PET-OMAD-S (machine-learned potential) run on rhombohedral Ag3In4 (space group R-3m, No. 166) finished: lowest zone-center optical phonon frequency (negative if imaginary) = 14.32 cm-1
PET-OMat-S (machine-learned potential) run on A15 Zr3Au, biaxially strained by -1.5% in the (111) plane finished: volume per atom = 20.9 A^3/atom; vs experiment: unstrained Zr3Au (Pm-3n): volume = 20.64 Å³/atom (diffraction)
DFT-PBEsol run on trigonal RbPtO6I (space group P312, No. 149) finished: ε(0) = 7.2
SevenNet-0+D3(BJ) (machine-learned potential) run on rhombohedral Ca2InSbO6 (space group R3, No. 146) finished: elastic stiffness c44 = 60.80 GPa, Poisson's ratio (Voigt–Reuss–Hill average) = 0.305, polycrystalline longitudinal elastic wave velocity v_l = 6.333 km/s, transverse wave speed c_T in a polycrystalline solid = 3.356 km/s, Debye temperature (elastic) = 475.4 K
SevenNet-l3i5 (machine-learned potential) run on orthorhombic Cs3NaS4 (space group Immm, No. 71) finished: volume per atom = 36.9 A^3/atom
DFT (r2SCAN) run on CaPbF6 (space group R-3) finished: volume per atom = 12.5 A^3/atom
DFT-PBEsol run on Cd4MnS4Se (space group I-4), spins ferromagnetic finished: volume per atom = 24.3 A^3/atom
MS2 run on tetragonal Ba2SrSn2O7 (space group I4/mmm, No. 139), at 15 GPa (remark: doubtful) finished: harmonic mean of the directional hole effective masses = 2.236 m_0
vdW-DF3-opt1 run on Ti2WCo6Ni3 (space group R3m) finished: DOS near E_F (about ±0.4 eV) = 0.999 states/eV per atom
DFT (r2SCAN) run on tetragonal Bi2O2Se (space group I4/mmm, No. 139), +2.25% shear, axes [001] and [100] finished: conduction-band effective mass = 0.19 m_0; vs experiment: unstrained Bi2O2Se (I4/mmm): electron mass = 0.13 m_e (in the basal plane, Shubnikov-de Haas oscillations)
BEEF-vdW run on orthorhombic Al2P4N3As3 (space group Amm2, No. 38) (remark: doubtful) finished: DOS near E_F (about ±0.4 eV) = 0.262 states/eV per atom
hybrid DFT (HSE06) run on trigonal NaLi2AcP2 (space group P-3m1, No. 164) finished: calculated lowest direct band-gap energy E_dir = 1.867 eV, harmonic mean of the directional hole effective masses = 0.436 m_0
DFT (LDA) run on monoclinic MoP2 (space group C2/m, No. 12), uniaxially strained by -2.4% along [001] finished: volume per atom = 14.0 A^3/atom
DFT (r2SCAN) run on monoclinic Ti2Nb6C4AsP3 (space group Cm, No. 8) finished: formation energy = -0.97 eV atom⁻¹
HISS run on triclinic C4H12I4N2 (space group P-1, No. 2), at 3 GPa finished: calculated band gap = 2.98 eV
DFT (r2SCAN) run on monoclinic Au2Ag2Sn (space group C2/c, No. 15) finished: crystallographic density D_x = 13.02 g/cm³, average nearest-neighbor distance ⟨d_NN⟩ = 2.896 Å, lattice parameter a = 10.00 Å, cell length b = 5.262 Å, c-axis lattice parameter = 7.627 Å, lattice parameter β (conventional cell) = 112.3 deg
DFT-PBEsol run on orthorhombic Hg3ZnSe4 (space group Amm2, No. 38) finished: lowest zone-center optical phonon frequency (negative if imaginary) = 13.78 cm-1
MACE-MPA-0 (machine-learned potential) run on tetragonal Ta2MoPt (space group P4/mmm, No. 123) (remark: without LO-TO splitting) finished: maximum zone-center phonon frequency (no LO-TO splitting) = 180 cm-1
SCAN+rVV10 run on cubic MgScCuZn (space group P-43m, No. 215) finished: DOS near E_F (about ±0.4 eV) = 0.504 states/eV per atom
DFT (r2SCAN) run on Au2CdSiSe4 (space group Pmn21) finished: formation energy = -0.33 eV atom⁻¹
DFT-PBEsol run on rhombohedral MgZn6S6Se (space group R3m, No. 160), biaxially strained by +2% in the (0001) plane finished: volume per atom = 20.7 A^3/atom
RPA@r2SCAN run on NbVB2 (space group P21/m), P21/m order with 40% unlike pairs finished: ΔE vs. Amm2 order = 3.543 meV atom⁻¹
BLYP+D3(BJ) run on rhombohedral Cu3AgAl4O8 (space group R-3m, No. 166) finished: volume per atom = 10.3 A^3/atom
r2SCAN-L run on trigonal B2PSb (space group P3m1, No. 156) (remark: doubtful: it includes the strain energy of another functional's geometry) finished: formation energy = 0.11 eV atom⁻¹
SevenNet-l3i5 (machine-learned potential) run on orthorhombic CuHg2GaS4 (space group Aem2, No. 39) finished: G_Hill = 19.27 GPa, Hill Young's modulus E_H = 52.20 GPa, highest zone-center phonon frequency of the computed cell = 328.8 cm-1, ΔE vs. I-4 order = 11.51 meV atom⁻¹, Poisson's ratio (Voigt–Reuss–Hill average) = 0.354, polycrystalline longitudinal elastic wave velocity v_l = 3.757 km/s
DFT-PBEsol run on orthorhombic Cs2Li2NiPdSe4 (space group Pmm2, No. 25) finished: lowest zone-center optical phonon frequency (negative if imaginary) = -44.16 cm-1
DFT-PBEsol run on orthorhombic Cd4SeSPo2 (space group Aem2, No. 39) finished: G_Hill = 13.12 GPa, Hill Young's modulus E_H = 35.86 GPa, highest zone-center phonon frequency of the computed cell = 259.6 cm-1, ΔE vs. I-4 order = 0.791 meV atom⁻¹, Poisson's ratio (Voigt–Reuss–Hill average) = 0.367, polycrystalline longitudinal elastic wave velocity v_l = 3.099 km/s
MVS run on hexagonal GaS (space group P63/mmc, No. 194), input structure: wurtzite (B4) (remark: doubtful) finished: DOS near E_F (about ±0.2 eV) = 0.368 states/eV per atom
DFT-PBEsol run on orthorhombic Sn2Si2CGe3 (space group Cmm2, No. 35), +4.5% shear, axes [001] and [010] finished: DOS near E_F (about ±0.2 eV) = 0.226 states/eV per atom, E(ε) − E(0) = 5.350 meV atom⁻¹, shearing stress = 1.747 GPa
HSE12 run on trigonal SrSn2Te3 (space group P-3m1, No. 164) finished: conduction-band effective mass = 0.19 m_0
r2SCAN+D3(BJ) run on Sr3Bi2Se4Te2 (space group R-3m) finished: calculated lowest direct band-gap energy E_dir = 1.056 eV
DFT (r2SCAN) run on monoclinic Cd4SnSiO8 (space group P2/m, No. 10), at 4.5 GPa finished: volume per atom = 11.6 A^3/atom